DFT results

We ran LAK on tetragonal Cr₅B₃ (space group #140) and found that its spin moment at the Cr site is 1.90 Bohr magnetons.
When argyrodite Ag₈GeS₆ is calculated with PBE+D3, the computed band gap is 0.55 eV. In experiments on Ag8GeS6 (Pna21), the band gap is 1.39 eV (single crystal, photocurrent quantum yield spectra).
We ran DFT (LDA) on tetragonal AgTi₂ (space group #139) and found that its volume is 16.0 Å³/atom.
When trippkeite (copper(II) metaarsenite) is calculated with revPBE (remark: it relaxed far from the starting structure), the NAC-corrected ω_max at Γ is 736 cm⁻¹.
We ran r2SCAN+D3 on ilmenite NiTiO3 (space group R-3) and found that its formation energy from the elements is -2.49 eV per atom. Measurements on NiTiO3 (R-3) find a formation enthalpy of -1202 kJ/mol (298 K, Kubaschewski's thermochemical tables).
We ran DFT-PBE on tetragonal Ag₂Sc (space group #139) and found that its formation energy from the elements is -0.32 eV per atom.
We ran an optimally tuned hybrid with spin-orbit coupling on Ag5IO6 (space group R-3c) (on the r2SCAN structure) and found that its computed lowest direct bandgap is 2.12 eV. When Ag5IO6 (R-3c) is measured, the band gap is 1.4 eV (optical).
We ran optB88-vdW on CuAu-type IrNb and found that its lattice parameter along the a axis is 2.874 angstrom and its cell parameter along the c axis is 3.894 angstrom. Measurements on IrNb (P4/mmm) find a = 2.85, c = 3.861 Å (diffraction).
When Na2SrGeS4 (space group R3c) is calculated with DFT-r2SCAN, the atomisation energy per atom is 3.83 eV per atom.
When ε-SnCu₃ (space group #63) is calculated with vdW-DF3-opt2, the volume is 14.3 Å³/atom. When SnCu3 (Cmcm) is measured, the volume is 14.29 Å³/atom (293 K, diffraction).
We ran DFT-HSE06 on triclinic strontium lithium nitridoaluminate (space group #2) and found that its formation energy from the elements is -1.24 eV per atom.
We ran BLYP on Fe2P-type Pd₂Ge and found that its formation energy from the elements is -0.40 eV per atom.
We ran B3LYP on cubic gadolinium gallium garnet (space group #230) and found that its computed band gap is 5.32 eV. As measured, Gd3Ga5O12 (Ia-3d) has a band gap of 5.66 eV (single crystal, spectroscopic ellipsometry and transmittance).
When rhombohedral bismuth is calculated with vdW-DF2, Reuss's bound, as under hydrostatic pressure, the incompressibility is 18 GPa. Experiment gives it a bulk modulus of 30 GPa.
We ran BLYP on berthierite (FeSb₂S₄) (remark: it relaxed far from the starting structure) and found that its longitudinal sound speed is 2.27 km/s, its speed of sound (shear) is 1.40 km/s and its Debye temperature (ΘD) is 121 K. As measured, it has a Debye temperature of 247 K (orthorhombic berthierite, ceramic, calorimetric, heat capacity below 6 K).
When hexagonal chromium gallium carbide (space group #194) is calculated with DFT-HSE06, the second-order elastic constant C33 is 239 GPa, the second-order elastic constant C44 is 89.8 GPa and the second-order elastic constant C66 is 94.8 GPa.
When hexagonal Mo₃Zn₂O₈ (space group #186) (on the r2SCAN+U structure) is calculated with DD-RSH-CAM with spin-orbit coupling, the computed band gap is 3.41 eV. Experimentally, Mo3Zn2O8 (P63mc) has a band gap of 1.75 eV (polar hexagonal A2Mo3O8 (kamiokite type), single crystal, optical transmittance).
We ran PBE+D3 on monoclinic Hg₃Se₂Br₂ (space group #12) and found that its lattice parameter along the a axis is 17.568 angstrom, its b is 9.311 angstrom, its cell parameter along the c axis is 9.951 angstrom and its beta is 90.57 degrees. Experiment gives Hg3Se2Br2 (C2/m) a = 17.529, b = 9.408, c = 9.775 Å (on the paper's own axes).
When cubic Laves phase Rh₂Ho is calculated with r2SCANh, the volume is 17.1 Å³/atom. In the lab, it shows a volume of 17.06 Å³/atom (diffraction).
We ran OFR2 on orthorhombic platinum monogermanide and found that its volume is 16.2 Å³/atom. As measured, it has a volume of 16.14 Å³/atom (diffraction).
We ran rVV10 on Heusler FeCo₂Si and found that its volume is 11.2 Å³/atom.
We ran DFT-r2SCAN on scheelite strontium tungstate (remark: of the electrons alone, at long wavelengths) and found that its refractive index n is 1.83 and its double refraction is 0.00874. In experiments on it, the refractive index is 1.8947 (scheelite, single crystal, at 589.3 nm, in the basal plane, minimum deviation prism).
When 1T-hafnium ditelluride (space group #164) is calculated with vdW-DF-cx, the lattice parameter along the a axis is 3.891 angstrom and the cell parameter along the c axis is 6.610 angstrom. In the lab, it shows a = 3.95, c = 6.66 Å (hexagonal).
When zinc blende gallium nitride is calculated with optB88-vdW, the volume is 11.7 Å³/atom. Experiment gives GaN (P63mc) a volume of 11.52 Å³/atom (diffraction).